Calculated properties

- rhombohedral Eu₂GaAl₃ in R3̄m, -2.25% (0001) biaxial strain: MACE-MPA-0 (machine-learned potential) E(ε) − E(0) 9.533 meV atom⁻¹, avg. in-plane stress (+ = tension) -3.252 GPa
- cubic calcium sulfate in F4̄3m, ε_[001] = -0.5%, uniaxial: DFT-PBEsol (remark: doubtful: differences from other cells or methods may come from unequal k-meshes, smearings or other settings; without LO-TO splitting) highest-frequency Γ mode without LO–TO splitting 1081 cm⁻¹; vs experiment: unstrained CaSO4 (Cmcm): highest zone-centre phonon 1160 cm⁻¹ (Raman)
- tetragonal CaAu₂Si₂ in I4/mmm: DFT-PBE volume per atom 19 Å³ per atom; vs experiment: volume 18.70 Å³/atom (diffraction)
- monoclinic MgZnO₂ in Cm, +2% (100) biaxial strain: DFT-r2SCAN electron band mass 0.30 m_e
- monoclinic MgCdZn₄O₆ in Cm, +3.6% shear deformation between [001] and [010]: DFT-r2SCAN calculated min. direct gap 1.228 eV
- orthorhombic IrCo₃ in Cmmm: DFT-PBE magnetic moment 1.3 μB/atom
- trigonal Mg₃Zn₅O₈ in P3m1, ordered P3m1 structure with 12% unlike-atom pairs: rigid-ion Morse (force field) total energy with respect to the P3m1 configuration with 38% unlike-atom pairs 0.247 meV atom⁻¹
- monoclinic Mg₂HgZnS₄ in Cm: DFT-PBE m_h* (harmonic average over directions) 0.610 m_e